First-principles data

Compound  Space group  System  Method  Remark  Volume [Å³ per atom]  lab value
calcium gold nitride Ca2AuN  Fm-3m, #225  at 7.5 GPa  PBE  -  17.8  Ca2AuN (Cmcm) at ambient pressure: volume 19.89 Å³/atom (diffraction)
Zn  Fm-3m  -  LDA  -  13.5  Zn (P63/mmc): volume 15.21 Å³/atom (diffraction)
ordered CdSe0.25Te0.75  Cm, #8  -  Stillinger-Weber (force field)  -  32.3  -
intermetallic PtCu2Al  R-3m, #166  -  LAK  -  14.0  -
O5 P1 W1  Pnma, #62  -  PBE  -  14.3  O5 P1 W1 (Pna21): volume 13.67 Å³/atom (diffraction)
Ge1 Te1  Ibam, #72  -  rVV10  -  37.3  Ge1 Te1 (Fm-3m): volume 26.81 Å³/atom (diffraction)
ordered Si0.5Ge0.5  Cm, #8  +1.5% axial strain in the [100] direction  LDA  -  21.1  -
ordered Hf0.25Zr0.75O2  Pmm2, #25  +0.8% (100) biaxial strain  PET-OMat-S (machine-learned potential)  -  11.6  -
NbMoS4  Pm  -  PBE+D3(BJ)  -  17.6  -
hexagonal close-packed Ge  -  -  PBEsol  -  18.2  Ge (Fd-3m): volume 22.64 Å³/atom (298 K, diffraction)
intermetallic FePtPdNi  Pmmm, #47  -  PBE  -  13.7  -
sodium lithium copper selenide NaLiCu2Se2  P4mm, #99  -  LDA  -  16.5  -
lithium niobium oxide LiNbO2  P6_3/mmc, #194  -  PET-OMat-S (machine-learned potential)  -  9.9  volume 9.66 Å³/atom (diffraction)
gold vanadium telluride AuVTe2  P-3m1, #164  -  PBE  not the ground state  23.9  -
lithium sodium tantalum oxide LiNaTa2O6  P4/mmm, #123  -  SevenNet-l3i5+D3(BJ) (machine-learned potential)  -  12.4  -
gallium aluminum phosphide GaAl2P3  P3m1, #156  -  GFN1-xTB (tight binding)  -  21.8  -